Ti3AlN4 (Pm-3m) by DFT (PBEsol) -> electronic density of states near the Fermi level (within about 0.4 eV) 0.376 states/eV per atom, shear modulus (VRH average) 195.9 GPa, E_Hill 478.8 GPa, Γ-point frequency of the computational cell's topmost phonon branch 584.6 cm^-1, mixing energy relative to AlN and TiN in the Fm-3m structure 119.9 meV atom⁻¹, ν (Hill average) 0.222
monoclinic Au2SbTe (No. 8) by HSE06 hybrid DFT -> electronic density of states near the Fermi level (within about 0.4 eV) 0.364 states/eV per atom
tetragonal Y8Si5C (No. 82), +1.2% biaxial strain in the (001) plane by DFT (PBEsol) -> electronic density of states near the Fermi level (within about 0.4 eV) 0.421 states/eV per atom, energy relative to the unstrained structure 3.707 meV atom⁻¹, average of the two in-plane principal stresses (tension taken as positive) 2.176 GPa
Ti4AlSb (P-1) by DFT-LDA -> electronic density of states near the Fermi level (within about 0.4 eV) 0.939 states/eV per atom
Ta4Se3S5 (Cm) by DFT-LDA -> electronic density of states near the Fermi level (within about 0.4 eV) 0.491 states/eV per atom
rhombohedral Ti3O (No. 167) by r2SCAN meta-GGA -> electronic density of states near the Fermi level (within about 0.4 eV) 0.672 states/eV per atom, Γ-point frequency of the computational cell's topmost phonon branch 537.8 cm^-1
Ti3V3C5N (P4/mmm) by mTASK -> electronic density of states near the Fermi level (within about 0.4 eV) 0.424 states/eV per atom
monoclinic HfMg5 (No. 10) by r2SCAN meta-GGA -> electronic density of states near the Fermi level (within about 0.4 eV) 0.585 states/eV per atom
MnP-type zirconium monotelluride by HSE06 hybrid DFT -> electronic density of states near the Fermi level (within about 0.4 eV) 0.354 states/eV per atom
monoclinic HfCdGa2 (No. 12) by WC -> electronic density of states near the Fermi level (within about 0.4 eV) 0.328 states/eV per atom
HfMoZrCN2 (Cmcm), at 16 GPa by r2SCAN meta-GGA -> electronic density of states near the Fermi level (within about 0.4 eV) 0.502 states/eV per atom
monoclinic Y3Zn2CdIn6 (No. 12) by DFT (PBEsol) -> electronic density of states near the Fermi level (within about 0.4 eV) 0.358 states/eV per atom
monoclinic MgMoSe4 (No. 13) by LDA+SOC -> electronic density of states near the Fermi level (within about 0.4 eV) 0.465 states/eV per atom
tetragonal MgInZr8Au2 (No. 139) by r2SCAN-L -> electronic density of states near the Fermi level (within about 0.4 eV) 0.854 states/eV per atom
cubic PdC2 (No. 205), on the lattice of PdN2 by DFT (PBEsol) -> electronic density of states near the Fermi level (within about 0.4 eV) 0.306 states/eV per atom
MoB2 (P63/mmc), on the lattice of CrB2 by rSCAN -> electronic density of states near the Fermi level (within about 0.4 eV) 0.196 states/eV per atom
orthorhombic ordered Mn2FeSi1.5Ge1.5 (No. 44) by HSE06 hybrid DFT -> electronic density of states near the Fermi level (within about 0.4 eV) 0.352 states/eV per atom, spin polarization ratio near the Fermi energy 2.90 %, largest on-site spin moment 3.707 μB
triclinic Zr3CuAu2Ga3Sn3 (No. 2), -3% biaxial strain in the (010) plane by r2SCAN meta-GGA -> electronic density of states near the Fermi level (within about 0.4 eV) 0.384 states/eV per atom, energy relative to the unstrained structure 17.81 meV atom⁻¹, average of the two in-plane principal stresses (tension taken as positive) -5.277 GPa
orthorhombic Y2Ag4Ga3Si (No. 38) by DFT (PBEsol) -> electronic density of states near the Fermi level (within about 0.4 eV) 0.405 states/eV per atom, Γ-point frequency of the computational cell's topmost phonon branch 376.0 cm^-1, mixing energy relative to YAg2Si2 and YAg2Ga2 in the I4/mmm structure -6.670 meV atom⁻¹
monoclinic V3Si2Ge4 (No. 5) by DFT (PBEsol) -> electronic density of states near the Fermi level (within about 0.4 eV) 0.502 states/eV per atom, shear modulus (VRH average) 128.2 GPa, E_Hill 304.2 GPa, Γ-point frequency of the computational cell's topmost phonon branch 360.1 cm^-1, mixing energy relative to VGe2 and VSi2 in the P6222 structure 25.28 meV atom⁻¹, ν (Hill average) 0.187
CrCo2Al (I4/mmm) by HSE06 hybrid DFT -> electronic density of states near the Fermi level (within about 0.4 eV) 0.393 states/eV per atom, spin polarization ratio near the Fermi energy 31.86 %, largest on-site spin moment 1.204 μB
monoclinic IrRhPt10 (No. 12), +1.5% biaxial strain in the (001) plane by v2-sregTM -> electronic density of states near the Fermi level (within about 0.4 eV) 1.515 states/eV per atom
orthorhombic MgScCu2 (No. 71) by HSE12s -> electronic density of states near the Fermi level (within about 0.4 eV) 0.560 states/eV per atom
hexagonal ReMo3Se8 (No. 187) by MS2 -> electronic density of states near the Fermi level (within about 0.4 eV) 0.306 states/eV per atom
monoclinic Ge2SnTe2S2 (No. 8) by rev-vdW-DF2 -> electronic density of states near the Fermi level (within about 0.4 eV) 0.409 states/eV per atom, shear modulus (VRH average) 10.54 GPa, E_Hill 28.54 GPa, Γ-point frequency of the computational cell's topmost phonon branch 248.1 cm^-1, ν (Hill average) 0.354, longitudinal wave velocity of the polycrystalline aggregate 3.010 km s⁻¹
Nb3AlC2 (P63/mmc) by TM -> electronic density of states near the Fermi level (within about 0.4 eV) 0.271 states/eV per atom
MnGa4 (Im-3m), +2% biaxial strain in the (111) plane, other dimensions held by rMS-RPBEl -> electronic density of states near the Fermi level (within about 0.4 eV) 0.279 states/eV per atom, largest on-site spin moment 1.765 μB [measured: unstrained MnGa4 (cubic PtHg4 type, Im-3m): ordered moment = 0.8 μB (for Mn, 1.5 K, neutron powder diffraction)]
tetragonal GaBi (gallium bismuthide) (No. 129) by DFT (PBEsol) (remark: doubtful) -> electronic density of states near the Fermi level (within about 0.4 eV) 0.344 states/eV per atom
tetragonal ordered Ba0.25Sr0.75NiSi (No. 107) by N12 -> electronic density of states near the Fermi level (within about 0.4 eV) 0.684 states/eV per atom
orthorhombic ordered ZrTe0.5Se0.5 (No. 74) by DFT-LDA -> electronic density of states near the Fermi level (within about 0.4 eV) 0.669 states/eV per atom
orthorhombic CaMn2NAs (No. 63) by DFT (PBEsol) (remark: not the ground state) -> electronic density of states near the Fermi level (within about 0.4 eV) 0.677 states/eV per atom, spin polarization ratio near the Fermi energy -22.46 %, shear modulus (VRH average) 75.36 GPa, E_Hill 193.7 GPa, Γ-point frequency of the computational cell's topmost phonon branch 755.2 cm^-1, largest on-site spin moment 1.020 μB
Pt3Rh (Pm-3m) by DFT (PBEsol) -> electronic density of states near the Fermi level (within about 0.4 eV) 1.566 states/eV per atom, Γ-point frequency of the computational cell's topmost phonon branch 219.0 cm^-1